Within TPSS, Li5Pd (P-62m) is found to have an energy of formation of -0.14 eV per atom.

Within r2SCAN, Au2In2PdSb (R3m) is found to have an energy of formation of -0.18 eV per atom.

PbSnSeTe (P2_1/m, No. 11) was studied in HSE06, where its calculated band gap equals 0.52 eV.

BaHgSbH (P4/nmm, No. 129) was studied in mBEEF, where its volume equals 25.6 Å³ per atom.

Ag2CdSiSe3Te (Cm, No. 8) was studied in HSE06, where its lowest optical phonon at the zone centre (negative if imaginary) equals 32.34 cm⁻¹.

Within r2SCAN+rVV10, InGa4P3As2 (R3m, No. 160) is found to have an energy of formation of -0.43 eV per atom.

Within HSE06, Cd7ZnS8 (P3m1, No. 156) (on the lattice of Cd7ZnSe8) is found to have a calculated band gap of 1.85 eV.

Hf2CuSn (P4/mmm, No. 123) was studied in PBEsol, where its lowest optical phonon at the zone centre (negative if imaginary) equals 93.11 cm⁻¹.

Mg2Hg2Se3S (Pm, No. 6) was studied in PET-OMAD-S (machine-learned potential), where its transverse speed of sound in a polycrystal equals 1.537 km/s and its elastic Debye temperature equals 173.2 K.

In2TiCl6 (C2/m, No. 12) was studied in LDA (remark: doubtful), where its hole mass (harmonic mean over directions) equals 0.723 m_e.

ZrPdGeSi (Pmn21) was studied in PET-OMat-S (machine-learned potential), where its lowest optical phonon at the zone centre (negative if imaginary) equals 49.23 cm⁻¹.

GaAlNAs (P3m1, No. 156) was studied in LDA, where its volume equals 16.1 Å³ per atom.

InGaS3 (P2_1/m, No. 11) was studied in MVS (remark: doubtful), where its hole mass (harmonic mean over directions) equals 1.620 m_e.

Within PET-OMat-S (machine-learned potential), LaYRhNi (Amm2, No. 38) is found to have a volume of 22.0 Å³ per atom.

Within LDA, Hg2PbGeP4 (I-4, No. 82) (remark: without LO-TO splitting) is found to have a top optical phonon of 355 cm⁻¹.

In4BSb5 (Imm2, No. 44) was studied in HSE06 (remark: doubtful: it includes the strain energy of another functional's geometry), where its energy of formation equals 0.00 eV per atom.

Within LDA, Mg2Cu6C (Fm-3m, No. 225) is found to have a volume of 11.8 Å³ per atom.

WRu5 (P-62m, No. 189) was studied in HSE06, where its bulk modulus equals 357 GPa.

AgAlS2 (C2, No. 5) was studied in HSE06, where its calculated band gap equals 2.62 eV. Experimentally, AgAlS2 (chalcopyrite, I-42d) has a band gap of 3.13 eV.

Within PBEsol, RbTaSI4 (C2, No. 5) is found to have a highest zone-centre vibration of the computed cell of 434.9 cm⁻¹.

Within r2SCAN, Li4CaN2 (R-3m, No. 166) is found to have a density of 1.866 g/cm³, a mean distance to the nearest neighbour of 2.122 Å, a lattice constant a of 3.675 Å, a lattice constant c of 21.87 Å and a mean distance from the Ca site to its 2 nearest neighbours of 2.266 Å.

Within PBEsol0, Ni2GeO4 (Fd-3m, No. 227) is found to have a largest spin moment on one atom of 1.724 μB. Experimentally, it has an ordered moment of 2.2 μB (spinel, for Ni, neutron diffraction).

Within MACE-MPA-0 (machine-learned potential), CsMg4PAs2 (P4/mmm) is found to have a lowest optical phonon at the zone centre (negative if imaginary) of 29.22 cm⁻¹.

Within LDA, Ag2Bi2SeSF4 (Amm2, No. 38) (remark: doubtful: it relaxed to a cell whose proportions differ from the given one's by over 8%) is found to have a hole mass (harmonic mean over directions) of 1.412 m_e.

Within PBEsol, stannite Cu2CdSnSe4 (I-42m, No. 121) (-3.6% biaxial strain in the (100) plane) (remark: without LO-TO splitting) is found to have a top optical phonon of 231 cm⁻¹.

BeCd4SeTe4 (Imm2, No. 44) was studied in PBEsol, where its bulk modulus equals 46 GPa.

Within DD-PBE0, SnGeO4 (P2/c, No. 13) is found to have a calculated smallest direct gap of 4.152 eV.

HfPdGa (P-6m2, No. 187) was studied in PBEsol, where its volume equals 16.5 Å³ per atom. In the lab, HfPdGa (P-62c) shows a volume of 16.99 Å³/atom (293 K, diffraction).

Within LAK, Cu3Au-type Mn3Pt (+1.2% uniaxial strain along [110]) is found to have a calculated band gap of 0.00 eV. In experiments on unstrained Mn3Pt (cubic L1_2, Pm-3m), the band gap is 0 eV (metallic, no gap).

Au2InSi3 (P-4m2, No. 115) was studied in PBEsol, where its volume equals 19.3 Å³ per atom.

Within PET-OMat-S (machine-learned potential), CaZn2Ag2 (I4/mmm, No. 139) is found to have a bulk modulus of 50 GPa.

CsInBr2 (R-3m, No. 166) (+1.5% biaxial strain in the (0001) plane) was studied in LAK, where its energy relative to the unstrained cell equals 0.911 meV/atom and its mean in-plane stress, positive in tension equals 0.242 GPa.